Calculated properties

[r2SCAN meta-GGA] LaMoO3 [Pnma]: atomic volume = 13.2 Å³/atom
[r2SCAN+rVV10] Cs2Au2Se3 [C2/c]: atomic volume = 33.0 Å³/atom [experiment: volume 33.66 Å³/atom (diffraction)]
[r2SCAN+rVV10] In7Si8O16Se7 [P-6]: atomic volume = 20.2 Å³/atom
[r2SCAN meta-GGA] Mn2O2(SeO4) [C2]: atomic volume = 11.5 Å³/atom
[DFT (PBE)] NiPt(BO3)2 [R-3]: atomic volume = 9.3 Å³/atom
[HSE06 hybrid DFT] Li2LuYO4 [P21]: atomic volume = 10.7 Å³/atom
[HSE06 hybrid DFT] SrCu2O3 [Cmmm]: atomic volume = 13.3 Å³/atom
[r2SCAN0] CsKCa2F6 [R32]: atomic volume = 17.5 Å³/atom
[r2SCAN meta-GGA] NaHfTe2 [R-3m]: atomic volume = 27.6 Å³/atom
[r2SCAN meta-GGA] TaMnB [Pnma]: atomic volume = 11.3 Å³/atom
[DFT (PBE)] FeOCl-type HfNBr: atomic volume = 24.2 Å³/atom [experiment: volume 21.12 Å³/atom (diffraction)]
[r2SCAN+rVV10] Cs2WCl4F2 [I4/mmm]: atomic volume = 28.2 Å³/atom
[r2SCAN+U] LiMn3O6 [P2/m]: atomic volume = 10.5 Å³/atom
[r2SCAN meta-GGA] NaLi2Zn3P3 [R3m]: atomic volume = 15.9 Å³/atom
[r2SCAN meta-GGA] BiGaO3 [R-3]: atomic volume = 15.5 Å³/atom
[r2SCAN+rVV10] CsNaSnSeS [Pnma]: atomic volume = 31.5 Å³/atom